Calculated properties

Crystal  Symmetry  Case  Theory  Result  lab value
PuAgSn  No. 194  -  DFT (r2SCAN)  CIELAB lightness 78; CIE 1976 a* coordinate -1; CIELAB b* (+ yellow, − blue) 4; CIELAB chroma C* 4  -
HfZr2Fe3  No. 123  -  DFT (r2SCAN)  density of electronic states at εF 0.38 per eV per atom  -
alpha-triniobium octabromide  -  -  hybrid DFT (HSE06)  calculated band-gap energy 1.1 eV  Nb3Br8 (layer-dimerized low-temperature phase, R-3m): optical gap = 0.37 eV (single crystal, FTIR transmission spectroscopy)
UTcC2  No. 62  -  DFT (r2SCAN)  U atomic magnetic moment μ(U) 0.92 μB  -
K3Tb2YO6  No. 12  -  DFT (r2SCAN)  hole effective mass along the a axis 1.7 mₑ; mh* along b 1.8 mₑ; hole effective mass perpendicular to the ab plane 7.3 mₑ  -
MgNiCm2O6  No. 148  -  r2SCAN+U  Ni 3d PDOS per atom integrated over occupied states 7.9; VBM-referenced center of mass of the occupied Ni 3d partial DOS -4.17 eV; Cm 6d electron count per atom (filled states) 1.2; center of gravity of occupied Cm 6d states relative to the valence band edge Ev -3.11 eV; Cm 5f electron count per atom (filled states) 7.1; center of gravity of occupied Cm 5f states relative to the valence band edge Ev -0.92 eV  -
Ba2CeThP4  P2/m  -  r2SCAN+rVV10  dNN(Ce–P) 2.89 angstrom; dNN(Th–P) 2.92 angstrom; dNN(Ba–P) 3.26 angstrom  -
MnPtCu2  No. 123  -  DFT (r2SCAN)  formation energy from the elements -0.3 eV per atom  -
FeCo6Si3  No. 11  -  DFT (r2SCAN)  mean Bader effective charge QB of Fe 0.42 e; mean Bader effective charge QB of Co -0.28 e; mean Bader effective charge QB of Si 0.42 e  -
Y2Co5Ni12  R-3m  -  DFT (r2SCAN)  magnetic polarization J 0.76 T; spin polarization ratio at the Fermi level -63 %  -
K2ZnSn2Se6  No. 130  Mössbauer hyperfine parameters of 119Sn  r2SCAN+rVV10  chemical isomer shift of tin relative to SnO2 or CaSnO3 1.57 mm/s; quadrupole splitting ΔEQ of Sn -0.70 mm/s; electric field gradient Vzz at Sn 8.28 ×10²¹ V/m²; ηQ(Sn) 0.35  -
Tl3BiCl6  No. 84  -  r2SCAN+rVV10  mean Bader atomic volume of thallium 30.1 Å^3; mean Bader atomic volume of bismuth 19.7 Å^3; mean Bader atomic volume of chlorine 30.0 Å^3  -